Simulation summary

According to r2SCAN with HSE06 band edges, carbon at the phosphorus position in cadmium diphosphide (I4122, tetragonal) (growth conditions most conducive to defect formation) (remark: further charges may be stable) has a defect formation energy E^f for a mid-gap Fermi level of 2.63 eV.
According to r2SCAN, a (100)-oriented eta-Ti3NiAl2N surface (half a layer of Ti termination above Ti) has a work function φ of 3.17 eV.
At the r2SCAN+rVV10 level, a (10-2)-oriented Bi3SbS6 surface (P21/m, monoclinic) (S termination above SbS) shows a Δz of surface S (positive away from the slab center) of 0.10 Å.
According to HSE06, a (100)-oriented β-lead(II) oxide surface (Pbcm, orthorhombic) (Pb termination above O, from the bulk band edges) has a conduction band minimum below the vacuum level of 2.31 eV.
In experiments on SiO2 (phase not stated), the band gap is 8.6 eV. According to r2SCAN, low cristobalite (silica) has a calculated band gap of 6.34 eV.
At the r2SCAN level, the (010) surface of ZnSiAsP (Cc) (ending in ZnAs over SiP) shows a Δz of surface As (positive away from the slab center) of 0.37 Å and a Δz of surface Zn (positive away from the slab center) of -0.44 Å.
At the r2SCAN+rVV10 level, a (010)-oriented Mg4Se3S surface (Pmn21, orthorhombic) (Mg2SeS termination above Mg2Se2) shows a calculated electronic band gap of the surface of 3.34 eV.
According to r2SCAN with HSE06 band edges, interstitial Cu in P4ON6 (Pnnm) (in equilibrium with the phases into which the crystal would decompose) (remark: further charges may be stable) has a defect formation energy E^f for a mid-gap Fermi level of 2.95 eV.
At the HSE06 level, In on Ga's site next to Mg on Ga's site in wurtzite GaN (P63mc) shows an Eb (energy cost of separating the pair) for (In_Ga–Mg_Ga)^- from In_Ga^0 + Mg_Ga^- of -0.02 eV.
At the r2SCAN with HSE06 band edges level, C on P's site in MgCuP (Pnma) shows an acceptor ionization energy (0/-) of 0.01 eV and a transition level ε(0/-) measured down from the CBM of 0.48 eV.
According to HSE06, a carbon interstitial in C-type yttrium oxide has an acceptor ionization energy (0/-) of 3.73 eV, a transition level ε(0/-) measured down from the CBM of 1.92 eV, a transition level ε(-/2-) measured from the VBM of 4.57 eV and a transition level ε(-/2-) measured down from the CBM of 1.08 eV.
When Sr(VO)2(PO4)2 (Fdd2) is measured, the volume is 11.50 Å³/atom (293 K, diffraction). According to r2SCAN+U, Sr(VO)2(PO4)2 (Fdd2) has a volume of 11.5 A^3/atom.
According to r2SCAN, a (001)-oriented Sc4TeS2 surface (Cmcm, orthorhombic) (ScTe termination above Sc) has a work function φ of 2.83 eV.
At the r2SCAN+U level, a neutral oxygen vacancy defect in nickel orthosilicate olivine (Wyckoff position 4c at (0.06, 0.25, 0.72), O-rich limit) shows a total moment difference (final − initial) of 0.0 μ_B.
According to r2SCAN, the (10-11) surface of copper magnesium iron oxide Cu3MgFe2O8 (R-3m, rhombohedral) (half a layer of Cu termination above Fe) has a half the trace of the surface stress tensor (tensile positive) of 0.3 N/m.
At the r2SCAN+rVV10 with HSE06 band edges level, a hafnium self-interstitial in hafnium tetraiodide (C2/c, monoclinic) (growth conditions most conducive to defect formation) shows a defect formation energy E^f for a mid-gap Fermi level of 1.27 eV.